DFT results

## YRh2NiB (P4/mmm)
HSE results
remark: without LO-TO splitting
highest zone-center phonon: 500 cm-1

## NbMoVS6 (No. 8), +2% biaxial strain in the (001) plane
r2SCAN+D3(BJ) results
remark: without LO-TO splitting
highest zone-center phonon: 412 cm-1

## HgNaCsSe2 (No. 119), on the lattice of CsNaHgTe2
r²SCAN results
remark: without LO-TO splitting
highest zone-center phonon: 201 cm-1

## In2RuFeSc2 (No. 38)
SOGGA results
remark: without LO-TO splitting
highest zone-center phonon: 284 cm-1

## IrNaTe2 (No. 194), +0.75% biaxial strain in the (0001) plane
HSE results
remark: without LO-TO splitting
highest zone-center phonon: 187 cm-1

## Si7Ge9 (P3m1), +0.8% uniaxial strain along [0001]
PET-OMat-S (machine-learned potential) results
remark: without LO-TO splitting
highest zone-center phonon: 465 cm-1

## ZrSnPtS6 (Cm), on the lattice of ZrSnPtSe6
rVV10 results
remark: without LO-TO splitting
highest zone-center phonon: 307 cm-1

## Sc4Ba3O9 (No. 148), +3% biaxial strain in the (11-20) plane
GGA-PBEsol results
remark: without LO-TO splitting
highest zone-center phonon: 676 cm-1

## MoNb2TiN4 (No. 25)
PET-OMAD-S (machine-learned potential) results
remark: without LO-TO splitting
highest zone-center phonon: 666 cm-1

## SnZrCa2N4 (No. 10), at 2 GPa
MACE-MPA-0 (machine-learned potential) results
remark: without LO-TO splitting
highest zone-center phonon: 573 cm-1

## AlInSe2 (No. 15)
PET-OMat-S (machine-learned potential) results
remark: without LO-TO splitting
highest zone-center phonon: 404 cm-1

## double perovskite tricalcium tungstate
GGA-PBEsol results
remark: without LO-TO splitting
highest zone-center phonon: 797 cm-1
expt.: highest zone-centre phonon = 811 cm⁻¹ (powder, Raman)

## rock-salt titanium(IV) carbide (No. 225), +1% uniaxial strain along [110]
PET-OMat-S (machine-learned potential) results
remark: without LO-TO splitting
highest zone-center phonon: 470 cm-1

## dialuminum trisulfide (Al2S3) (No. 60), on the lattice of Ga2S3
HSE results
remark: without LO-TO splitting
highest zone-center phonon: 415 cm-1

## Ag2CdSiSe4 (I-42m), -1% uniaxial strain along [001]
r²SCAN results
remark: without LO-TO splitting
highest zone-center phonon: 406 cm-1

## Ca6Se3O2 (No. 12), +1% biaxial strain in the (001) plane
PET-MAD-S 1.6 (machine-learned potential) results
remark: without LO-TO splitting
highest zone-center phonon: 307 cm-1

## RbHI2 (No. 140)
GGA-PBEsol results
remark: without LO-TO splitting
highest zone-center phonon: 900 cm-1

## Pt4MoW (No. 123), +0.8% uniaxial strain along [001]
EAM (force field) results
remark: without LO-TO splitting
highest zone-center phonon: 181 cm-1

## Cd2PbS3 (No. 44), +4.5% uniaxial strain along [001]
r²SCAN results
remark: without LO-TO splitting
highest zone-center phonon: 285 cm-1

## Ru2La2GeSi (No. 99), at 8 GPa
HSE results
remark: without LO-TO splitting
highest zone-center phonon: 373 cm-1

## GaIr2Mg (No. 123), -0.75% biaxial strain in the (100) plane
PET-OMAD-S (machine-learned potential) results
remark: without LO-TO splitting
highest zone-center phonon: 367 cm-1

## 2H-tungsten(IV) selenide
r2SCAN+rVV10 results
remark: without LO-TO splitting
highest zone-center phonon: 310 cm-1
expt.: highest zone-centre phonon = 310 cm⁻¹ (resonant Raman scattering)

## strontium metaborate (SrB2O4) (No. 66)
B3LYP results
remark: without LO-TO splitting
highest zone-center phonon: 1239 cm-1

## AuCaBa2 (No. 123)
HSE results
remark: without LO-TO splitting
highest zone-center phonon: 110 cm-1

## ZrHf3CN3 (No. 221), -0.8% biaxial strain in the (110) plane
r²SCAN results
remark: without LO-TO splitting
highest zone-center phonon: 587 cm-1

## Ti5Ge (No. 65), on the lattice of Ti5Sn
PET-OMAD-S (machine-learned potential) results
remark: doubtful: it relaxed to a cell whose proportions differ from the given one's by over 8%; without LO-TO splitting
highest zone-center phonon: 235 cm-1

## MoNbS3Se (No. 156), +1.5% uniaxial strain along [11-20]
rVV10 results
remark: without LO-TO splitting
highest zone-center phonon: 394 cm-1

## Mg2GaPN4 (Pmn21), +1.6% biaxial strain in the (001) plane, other dimensions held
r²SCAN results
remark: without LO-TO splitting
highest zone-center phonon: 915 cm-1

## AlZn3 (Pm-3m), on the lattice of AlPd3
PET-OMat-S (machine-learned potential) results
remark: without LO-TO splitting
highest zone-center phonon: 244 cm-1

## CuCdAlS3 (Cm), +2% biaxial strain in the (001) plane
r²SCAN results
remark: without LO-TO splitting
highest zone-center phonon: 464 cm-1

## V3TaCN3 (No. 99)
GGA-PBEsol results
remark: without LO-TO splitting
highest zone-center phonon: 708 cm-1

## NiCu3Al2 (Cmmm)
HSE results
remark: without LO-TO splitting
highest zone-center phonon: 317 cm-1